First-principles data

With r²SCAN+U, we obtain for O<sub>2</sub>V(M1) (#14) (at 300 K) a lattice thermal conductivity of 5.4 W/(m K), an isotopically pure lattice thermal conductivity of 5.4 W/(m K), a lattice thermal conductivity in 100 nm grains of 4.7 W/(m K), a lattice thermal diffusivity of 1.7 mm²/s, an isochoric heat capacity of 3.14 MJ/(m³ K) and a heat capacity weighted anharmonic linewidth percent of frequency of 4.3. When VO2 (P21/c) is measured, the thermal conductivity is 3.5 W/(m K) (polycrystal, 99% dense, 295 K, laser flash).
With r²SCAN+rVV10, we obtain for Br<sub>2</sub>Cl<sub>2</sub>CuRb<sub>2</sub> (#64) (at 300 K) a lattice thermal conductivity of 0.83 W/(m K), an isotopically pure lattice thermal conductivity of 0.83 W/(m K), a lattice thermal conductivity in 100 nm grains of 0.71 W/(m K), a lattice thermal diffusivity of 0.61 mm²/s, an isochoric heat capacity of 1.36 MJ/(m³ K) and a heat capacity weighted anharmonic linewidth percent of frequency of 5.5.
Calculations on In<sub>2</sub>O<sub>5</sub>V (#33) (at 300 K) with r²SCAN+U yield a lattice thermal conductivity of 4.9 W/(m K), an isotopically pure lattice thermal conductivity of 5.0 W/(m K), a lattice thermal conductivity in 100 nm grains of 3.3 W/(m K), a lattice thermal diffusivity of 1.8 mm²/s, an isochoric heat capacity of 2.76 MJ/(m³ K) and a heat capacity weighted anharmonic linewidth percent of frequency of 3.0.
Calculations on LiFeCr4O8 (F-43m) (at 300 K) with r²SCAN+U yield a lattice thermal conductivity of 42 W/(m K), an isotopically pure lattice thermal conductivity of 42 W/(m K), a lattice thermal conductivity in 100 nm grains of 16 W/(m K), a lattice thermal diffusivity of 14 mm²/s, an isochoric heat capacity of 2.91 MJ/(m³ K) and a heat capacity weighted anharmonic linewidth percent of frequency of 0.39.
Calculations on Ba<sub>2</sub>FeS<sub>5</sub>Sb (#62) (at 600 K) with r²SCAN+rVV10 yield a lattice thermal conductivity of 0.84 W/(m K), an isotopically pure lattice thermal conductivity of 0.85 W/(m K), a lattice thermal conductivity in 100 nm grains of 0.70 W/(m K), a lattice thermal diffusivity of 0.55 mm²/s, an isochoric heat capacity of 1.53 MJ/(m³ K) and a heat capacity weighted anharmonic linewidth percent of frequency of 5.8.
With DFT-r2SCAN, we obtain for OSY (#64) (at 300 K) a lattice thermal conductivity (a) of 3.8 W/(m K), a lattice thermal conductivity (b) of 8.2 W/(m K) and a lattice thermal conductivity (c) of 7.7 W/(m K).
With DFT-r2SCAN, we obtain for Cs<sub>4</sub>H<sub>10</sub>Mg<sub>3</sub> (#64) (at 300 K) a lattice thermal conductivity of 2.0 W/(m K), an isotopically pure lattice thermal conductivity of 2.0 W/(m K), a lattice thermal conductivity in 100 nm grains of 1.3 W/(m K), a lattice thermal diffusivity of 1.5 mm²/s, an isochoric heat capacity of 1.34 MJ/(m³ K) and a heat capacity weighted anharmonic linewidth percent of frequency of 3.5.
With DFT-r2SCAN, we obtain for MgS<sub>2</sub>Zn (#8) (at 600 K) a lattice thermal conductivity (a) of 6.1 W/(m K), a lattice thermal conductivity (b) of 7.0 W/(m K) and a lattice thermal conductivity (c) of 5.5 W/(m K).
With DFT-r2SCAN, we obtain for AlO<sub>4</sub>ScZn (#74) (at 300 K) a lattice thermal conductivity of 15 W/(m K), an isotopically pure lattice thermal conductivity of 15 W/(m K), a lattice thermal conductivity in 100 nm grains of 8.1 W/(m K), a lattice thermal diffusivity of 5.3 mm²/s, an isochoric heat capacity of 2.85 MJ/(m³ K) and a heat capacity weighted anharmonic linewidth percent of frequency of 1.7.
With DFT-r2SCAN, we obtain for Gd<sub>2</sub>O<sub>6</sub>W (#13) (at 300 K) a lattice thermal conductivity (a) of 3.7 W/(m K), a lattice thermal conductivity (b) of 5.1 W/(m K) and a lattice thermal conductivity (c) of 3.9 W/(m K).
Calculations on Tm2CdS4 (Fd-3m) (at 300 K) with DFT-r2SCAN yield a lattice thermal conductivity of 6.9 W/(m K), an isotopically pure lattice thermal conductivity of 7.0 W/(m K), a lattice thermal conductivity in 100 nm grains of 2.8 W/(m K), a lattice thermal diffusivity of 4.4 mm²/s, an isochoric heat capacity of 1.57 MJ/(m³ K) and a heat capacity weighted anharmonic linewidth percent of frequency of 1.6.
With r²SCAN+rVV10, we obtain for Ba<sub>2</sub>FeS<sub>3</sub> (#62) (at 600 K) a lattice thermal conductivity (a) of 1.2 W/(m K), a lattice thermal conductivity (b) of 1.6 W/(m K) and a lattice thermal conductivity (c) of 1.2 W/(m K).
Calculations on farringtonite-type Co<sub>3</sub>O<sub>8</sub>P<sub>2</sub> (#14) (at 300 K) with r²SCAN+U yield a lattice thermal conductivity (a) of 4.7 W/(m K), a lattice thermal conductivity (b) of 2.9 W/(m K) and a lattice thermal conductivity (c) of 4.5 W/(m K).
With DFT-r2SCAN, we obtain for Al<sub>2</sub>S<sub>5</sub>SeZn<sub>3</sub> (#146) (at 300 K) a lattice thermal conductivity of 9.6 W/(m K), an isotopically pure lattice thermal conductivity of 9.9 W/(m K), a lattice thermal conductivity in 100 nm grains of 3.7 W/(m K), a lattice thermal diffusivity of 5.6 mm²/s, an isochoric heat capacity of 1.72 MJ/(m³ K) and a heat capacity weighted anharmonic linewidth percent of frequency of 1.3.
With DFT-r2SCAN, we obtain for CaFe2O4-type BaLa<sub>2</sub>O<sub>4</sub> (at 300 K) a lattice thermal conductivity (a) of 1.5 W/(m K), a lattice thermal conductivity (b) of 2.7 W/(m K) and a lattice thermal conductivity (c) of 1.4 W/(m K).
Calculations on MgBeSe2 (I-42d) (at 600 K) with DFT-r2SCAN yield a lattice thermal conductivity of 8.6 W/(m K), an isotopically pure lattice thermal conductivity of 8.9 W/(m K), a lattice thermal conductivity in 100 nm grains of 5.3 W/(m K), a lattice thermal diffusivity of 4.6 mm²/s, an isochoric heat capacity of 1.87 MJ/(m³ K) and a heat capacity weighted anharmonic linewidth percent of frequency of 1.7.